crystal, space group, case, functional, remark, result, measured
rosiaite (PbSb2O6), -, -, PBEsol, -, a-axis lattice constant 5.316 angstrom; cell parameter along the c axis 5.364 angstrom; ρ 6.916 g/cm^3; average distance from each atom to its closest neighbor 2.063 angstrom; average distance between Sb and its 6 nearest neighbours 2.001 angstrom, "a = 5.295, c = 5.372 Å (single crystal, single-crystal X-ray diffraction)"
MnFe2Ni5, Cmmm, "Al substituting for Fe (site 1 of 2), 25% Al", PBEsol, -, a-axis lattice constant 4.976 angstrom; length of lattice vector b 6.963 angstrom; cell parameter along the c axis 5.022 angstrom; average of the 12 shortest interatomic distances from the doping site 2.497 angstrom; per-atom volume change ΔV/V_0 0.703 %, -
GaBAsSb, R3m, -, LDA, -, a-axis lattice constant 3.808 angstrom; cell parameter along the c axis 18.91 angstrom; ρ 5.815 g/cm^3; average distance from each atom to its closest neighbor 2.204 angstrom; shortest nearest-neighbor distance 2.060 angstrom, -
IrMoO5, Amm2, under +1.2% of biaxial strain in the (001) plane (on the ordered crystal's own axes), PBE, -, electronic density of states near the Fermi level (within about 0.4 eV) 0.316 states/eV per atom, -
Hf2TiSnS8, P2/m, -, PET-OMAD-S+D3(BJ) (machine-learned potential), -, lowest q = 0 optical phonon frequency ν_opt (minus sign if imaginary) 52.23 cm⁻¹, -
CsCNS, Pnma, -, r²SCAN, -, a-axis lattice constant 8.053 angstrom; length of lattice vector b 6.308 angstrom; cell parameter along the c axis 8.411 angstrom, "a = 7.978, b = 6.332, c = 8.332 Å (diffraction, on the paper's own axes)"
Cs4Sn3PbI12, Pm, -, PBE, -, average distance between Pb and its 6 nearest neighbours 3.284 angstrom; average distance between Sn and its 6 nearest neighbours 3.245 angstrom, -
MoSi2-type Au2Al, -, "(110) surface plane, 11.7-Å-thick slab", LDA, -, electronic density of states near the Fermi level (within about 0.2 eV) 0.242 states/eV per atom, -
ordered Sn0.75Ge0.25O, I4mm, -, SevenNet-l3i5 (machine-learned potential), doubtful: it includes the strain energy of another functional's geometry, formation energy per atom -1.22 eV per atom, -
SnGe4SeTe4, Cm, "neutral Ge vacancy (site 4 of 4), supercell size: 30 atoms", r2SCAN+rVV10, -, average nearest-neighbor outward relaxation at the defect site 0.051 angstrom; largest host-atom relaxation distance 0.185 angstrom, -
FeB-type HfSi, Pnma, "(001) surface plane, 5.2-Å-thick slab", PET-OMAD-S (machine-learned potential), -, surface energy γ 2.31 J/m², -
NbFeCoSi, F-43m, "(110) surface plane, 6.2-Å-thick slab", PBEsol, -, electronic density of states near the Fermi level (within about 0.2 eV) 0.823 states/eV per atom; spin polarization near E_F -7.90 %, -
ordered In0.8Al0.2P, Cm, "neutral In vacancy (site 1 of 4), supercell size: 30 atoms", PBEsol, -, average nearest-neighbor outward relaxation at the defect site -0.238 angstrom; largest host-atom relaxation distance 0.328 angstrom, -
Ni2Cu5, C2/m, "(100) surface plane, 7.9-Å-thick slab", AM05, doubtful, electronic density of states near the Fermi level (within about 0.2 eV) 0.730 states/eV per atom, -
WS2, P6_3/mmc, "ultrathin sheet, 4L", LDA, -, E_vac − E_CBM 4.36 eV, "WS2 (R3m): electron affinity = 3.62 eV (film, 1 layer, inverse photoemission with UPS)"
LiSbF2Br2, Pmn2_1, "(100) surface plane, 5.9-Å-thick slab", PBEsol, -, E_vac − E_CBM 3.80 eV, -